First-principles data

Task: estimate the HSE06 result for SnCd4Se4Te (R3m).
Answer: computed bandgap 0.00 eV

Q: What does optPBE-vdW give for PdNb<sub>3</sub> (Pm-3n, no. 223)?
A: The mean atomic volume is 17.6 Å³ per atom.

When VIr3 (Pm-3m) is measured, the volume is 13.83 Å³/atom (diffraction).
Task: estimate the CHGNet 0.3.0 (machine-learned potential) result for VIr3 (Pm-3m).
Answer: mean atomic volume 14.1 Å³ per atom

Experiment gives unstrained LaNbO4 (C2/c) a static permittivity of 20 (ceramic, at microwave frequency).
Task: estimate the GGA-PBEsol result for LaNbO4 (I41/a) (-0.8% biaxial strain in the (001) plane).
Answer: ε(0) 18.4

Task: estimate the rev-vdW-DF2 result for As<sub>2</sub>S<sub>2</sub>Se (R-3m, no. 166) (remark: doubtful).
Answer: reciprocal of the direction-averaged inverse hole effective mass 0.436 m₀

Q: What does HSE06 give for KAsS<sub>2</sub> (P-3m1, no. 164)?
A: The mean atomic volume is 22.9 Å³ per atom.

Task: estimate the GGA-PBEsol result for GaAg<sub>3</sub> (Pm-3m, no. 221) (remark: without LO-TO splitting).
Answer: highest optical phonon frequency at Γ 171 1/cm

Q: What does HSE06 give for LaCoCu2 (R3m)?
A: The computed bandgap is 0.00 eV.

In experiments on unstrained SnS2 (2H polytype, hexagonal layered, P-3m1), the band gap is 2.48 eV (single crystal, 0 K, FTIR optical absorption).
Task: estimate the HSE06+D3(BJ) result for tin(IV) sulfide (R-3m, no. 166) ((0001) in-plane biaxial strain of +0.8%).
Answer: computed bandgap 2.06 eV

In the lab, unstrained Cd2Cu2Ba2S5 (C2/m) shows a band gap of 2.21 eV (UV-vis diffuse reflectance).
Task: estimate the HSE06 result for Cd<sub>2</sub>Cu<sub>2</sub>Ba<sub>2</sub>S<sub>5</sub> (C2/m, no. 12) (-1% [001] uniaxial strain).
Answer: computed bandgap 2.19 eV

In the lab, GeI2 (P-3m1) shows a band gap of 2.59 eV (optical measurement).
Q: What does TASK give for CdI2-type germanium diiodide (P-3m1, no. 164)?
A: The computed lowest direct bandgap is 2.836 eV.

Q: What does r2SCAN+D3(BJ) give for Au<sub>5</sub>V<sub>3</sub> (Amm2, no. 38)?
A: The magnetization M is 0.87 μB per atom.

Task: estimate the r²SCAN result for monoclinic TaBiBa<sub>2</sub>O<sub>6</sub> ((100) in-plane biaxial strain of +1%).
Answer: lowest q = 0 optical phonon frequency ν<sub>opt</sub> (minus sign if imaginary) 44.99 1/cm, average ε<sub>∞</sub> 5.145 and long-wavelength refractive index n<sub>∞</sub> averaged over polarisation directions 2.268

Task: estimate the r²SCAN result for Al<sub>2</sub>ScN<sub>3</sub> (P-6m2, no. 187) (-0.75% [1-100] uniaxial strain) (remark: without LO-TO splitting).
Answer: highest optical phonon frequency at Γ 799 1/cm

Q: What does DD-r2SCANH+SOC give for HgCdMg<sub>2</sub>S<sub>2</sub>Se<sub>2</sub> (Pmm2, no. 25) ((010) in-plane biaxial strain of +1.5%)?
A: The computed lowest direct bandgap is 2.518 eV.

Task: estimate the BEEF-vdW result for SnRhZrLi (F-43m, no. 216).
Answer: Poisson's ratio ν<sub>H</sub> in the Hill approximation 0.277, longitudinal acoustic velocity (polycrystalline average) 5.165 km/s, speed of sound (shear waves, polycrystal) 2.870 km/s and elastic Debye temperature θ<sub>D</sub> 369.4 K

Task: estimate the GGA-PBEsol result for EuGe2-type CaSi2 (P-3m1).
Answer: electronic density of states near the Fermi level (within about 0.4 eV) 0.214 states/eV per atom, arithmetic mean of the Voigt and Reuss shear moduli 35.35 GPa, polycrystalline Young's modulus (Hill) 89.44 GPa, c<sub>11</sub> 144.6 GPa, c<sub>12</sub> 59.71 GPa and c<sub>13</sub> 35.94 GPa

Q: What does PBEsol+D3(BJ) give for CaCs<sub>2</sub>Cl<sub>4</sub> (I4/mmm, no. 139)?
A: The mean atomic volume is 32.9 Å³ per atom.

Q: What does r²SCAN give for VIn<sub>2</sub>AsO<sub>8</sub> (Amm2, no. 38)?
A: The formation energy per atom is -1.96 eV/atom.

Q: What does LDA give for BiInO<sub>4</sub> (P2/c, no. 13)?
A: The mean atomic volume is 12.9 Å³ per atom.

Q: What does SOGGA11-X give for zinc-blende Si<sub>0.5</sub>Ge<sub>0.5</sub> (F-43m, no. 216)?
A: The computed lowest direct bandgap is 4.219 eV.

Task: estimate the r²SCAN result for Zn<sub>2</sub>Cu<sub>2</sub>Ca<sub>3</sub>P<sub>4</sub> (P-3m1, no. 164).
Answer: lowest q = 0 optical phonon frequency ν<sub>opt</sub> (minus sign if imaginary) 62.51 1/cm

Q: What does PET-OMat-S (machine-learned potential) give for Fe<sub>5</sub>S<sub>4</sub> (I4/m, no. 87) (remark: doubtful: it relaxed to a cell whose proportions differ from the given one's by over 8%)?
A: The bulk modulus is 13 GPa.

Q: What does HSE06 give for Sn<sub>4</sub>NiPd (R-3m, no. 166) (cell parameters taken from CoNiSn<sub>4</sub>)?
A: The electronic density of states near the Fermi level (within about 0.2 eV) is 0.280 states/eV per atom.

Task: estimate the HSE06 result for HfNb2TaC4 (Pmm2).
Answer: computed bandgap 0.00 eV

Q: What does HISS give for Ni<sub>2</sub>TiZrGe<sub>4</sub> (P4mm, no. 99) (pressure: 10 GPa)?
A: The computed bandgap is 0.00 eV.

Q: What does LDA give for Sr2SSe (R-3m)?
A: The formation energy per atom is -2.37 eV/atom.

Q: What does HSE06 give for ordered MgS<sub>0.5</sub>Te<sub>0.5</sub> (P3m1, no. 156)?
A: The computed lowest direct bandgap is 2.369 eV.

Q: What does rev-vdW-DF2 give for barium digermanide (P-3m1, no. 164)?
A: The lowest q = 0 optical phonon frequency ν<sub>opt</sub> (minus sign if imaginary) is 101.3 1/cm.

As measured, TiAl (P4/mmm) has a formation enthalpy of -72.7 kJ/mol.
Q: What does r²SCAN give for CsCl-type titanium aluminide?
A: The formation energy per atom is -0.31 eV/atom.

Task: estimate the r2SCAN0+SOC result for SrCs<sub>2</sub>Se<sub>2</sub>O<sub>8</sub> (R-3m, no. 166).
Answer: mean atomic volume 17.6 Å³ per atom

Task: estimate the r2SCAN+SOC result for ordered Si<sub>0.5</sub>Ge<sub>0.125</sub>Sn<sub>0.375</sub> (R3m, no. 160) ((0001) in-plane biaxial strain of -2%).
Answer: electronic density of states near the Fermi level (within about 0.2 eV) 0.187 states/eV per atom